[PBE0] orthorhombic CdZnSeTe (Pmm2, orthorhombic): calculated bandgap energy = 1.99 eV
[PBE+D3] monoclinic GaB5N4P2 (Cm, monoclinic): calculated minimum direct band gap = 1.547 eV
[PBEsol] hexagonal zinc telluride (P6_3mc, hexagonal): volume per atom = 28.0 A^3/atom; vs experiment: ZnTe (F-43m): volume 28.22 Å³/atom (diffraction)
[r2SCAN] Ge3Si5 (Cm), at 6 GPa: lattice parameter a = 14.22 angstrom, b = 3.811 angstrom, cell length c = 6.590 angstrom, ρ = 3.759 g/cm3, average nearest-neighbour interatomic distance = 2.329 angstrom, shortest Ge–X distance (X in the first shell) = 2.338 angstrom
[Tersoff (force field)] BN, sheet, +1.5% biaxial strain in its plane (remark: without LO-TO splitting): maximum zone-center phonon frequency (no LO-TO splitting) = 1573 1/cm
[PET-MAD-S 1.6 (machine-learned potential)] monoclinic In8P5Sb3 (Pm, monoclinic): enthalpy of formation = -0.27 eV per atom
[rev-vdW-DF2] orthorhombic InB2N3 (Amm2, orthorhombic): enthalpy of formation = -0.40 eV per atom
[PBE] trigonal HfSiC2 (P3m1, trigonal) (remark: doubtful): electron effective mass = 0.64 m₀